hybrid DFT (HSE06) gives triclinic copper(II) metavanadate (CuV2O6) [P-1] an a-axis lattice constant of 3.597 Å, a b-axis length of 5.067 Å, a c lattice constant of 6.792 Å, a mass density of 3.671 g/cm³, a mean NN distance of 1.718 Å and a d_min(O–first shell) of 1.629 Å. When it is measured, a = 3.543 Å (diffraction, on the paper's own axes).